DFT results

compound	space group	system	experiment	theory	V/N [Å^3/atom]
NbSi$_3$C$_2$Ge$_2$	P3m1	under 6 GPa	-	rev-vdW-DF2	14.2
Au$_5$Sn	R32	-	volume = 17.88 Å³/atom (diffraction)	r2SCAN	18.4
InCl	I4/mmm	-	InCl (P213): volume = 29.56 Å³/atom (diffraction)	rev-vdW-DF2	33.6
Hf$_2$ZrTiO$_8$	R3m	under 4 GPa	-	PBE	10.5
ordered Mg$_{0.6}$Zn$_{0.4}$O	R$\bar{3}$m	under 4 GPa	-	r²SCAN+rVV10	9.2
monoclinic dirubidium molybdate	-	-	volume = 20.24 Å³/atom (diffraction)	PET-OMAD-S (machine-learned potential)	20.0
tin(IV) oxide	P$\bar{3}$m1	-	SnO2 (P42/mnm): volume = 11.91 Å³/atom (diffraction)	LDA	13.0
cubic barium metastannate	Pm$\bar{3}$m	P4mm starting geometry	volume = 13.87 Å³/atom (diffraction)	rigid-ion Morse (force field)	14.0
MgAl$_2$SnO$_6$	R32	under 12 GPa	-	CHGNet 0.3.0 (machine-learned potential)	9.3
C40 NbSi2	P6422	-1.2% biaxial strain in the (0001) plane	unstrained NbSi2 (P6222): volume = 14.60 Å³/atom (diffraction)	PBEsol	14.1
CdHgZnSe$_3$	Imm2	-	-	Stillinger-Weber (force field)	26.1
AuZn$_2$Ga$_2$	Ccc2	-1.5% isotropic strain within the (010) plane	-	PBE	17.9
TiGeSi	Fdd2	-	-	PBE	15.1
m-zirconium(IV) oxide	-	+3% isotropic strain within the (001) plane	unstrained ZrO2 (P21/c): volume = 11.72 Å³/atom (diffraction)	PET-MAD-S 1.6 (machine-learned potential)	12.2
TiIrO$_4$	Cmmm	+1% uniaxial deformation along [001]	-	PBEsol	10.5
TaWCSi	R3m	-	-	PBEsol	13.3